Computed values

| formula | symmetry | functional | formation energy [eV/atom] | experiment |
|---|---|---|---|---|
| Cs2Cd2O3 | C2/m | r²SCAN+rVV10 | -1.29 | - |
| PdCuPb | P63/mmc | r²SCAN+rVV10 | 0.01 | - |
| Be₂Al₃As₃I₄ | #20 | r²SCAN+rVV10 | -0.60 | - |
| BaY₃In₄ | #123 | PBE | -0.48 | - |
| CaSi2B2O8 | P21/c | r2SCAN | -2.98 | - |
| RbNaCO₃ | #194 | r2SCAN | -1.88 | - |
| CaB₂C₂ | #140 | r²SCAN+rVV10 | -0.44 | - |
| TlBiO₂ | #15 | r²SCAN+rVV10 | -1.08 | - |
| RbLaSe₂ | #166 | r²SCAN+rVV10 | -2.09 | - |
| TiIr₂Be₂ | #139 | r2SCAN | -0.62 | - |
| K₆CdO₄ | #186 | r2SCAN | -1.26 | - |
| LaThPbSb | Pmm2 | r2SCAN | -1.00 | - |
| La₂Ru₂Pb | #65 | r2SCAN | -0.38 | - |
| elpasolite Cs2NaScBr6 | Fm-3m | r²SCAN+rVV10 | -2.04 | - |
| SmNi4Sn | Cmmm | r2SCAN | -0.35 | - |
| γ-zirconium monohydride | #131 | r²SCAN+rVV10 | -0.50 | - |
| KNaSiH₆ | #216 | r2SCAN | -0.18 | - |
| BaYPd₂ | #59 | r2SCAN | -0.71 | - |
| ZrFe₂CP | #63 | r2SCAN | -0.58 | - |
| CuCd₃ | #194 | r2SCAN | 0.05 | - |
| CsSiHSe | #12 | r²SCAN+rVV10 | -0.72 | - |
| LiCu4Cl5 | I-4 | r²SCAN+rVV10 | -0.88 | - |
| Rh₆IrPt₄ | #12 | r2SCAN | -0.03 | - |
| Ba5Pd3H2 | C2/m | r2SCAN | -0.49 | - |
| MnCo₅Ge₂ | #123 | r2SCAN | -0.15 | - |
| potassium aluminum tetrafluoride (KAlF₄) | #127 | r2SCAN | -3.66 | - |
| LuOCl | P4/nmm | r²SCAN+D4 | -3.38 | LuOCl (R-3m): formation enthalpy = -976.9 kJ/mol (powder, average of published experimental values) |
| Ni₂InGa₂ | #164 | r2SCAN | -0.35 | - |
| SrCaHg₂O₄ | #166 | r2SCAN | -1.87 | - |
| ZnRh₂Se₄ | #227 | PBEsol | -0.49 | - |
| Tl₃AsS₄ | #160 | r2SCAN | -0.37 | - |
| double perovskite Ba₂MnMoO₆ | - | r²SCAN+U | -2.66 | - |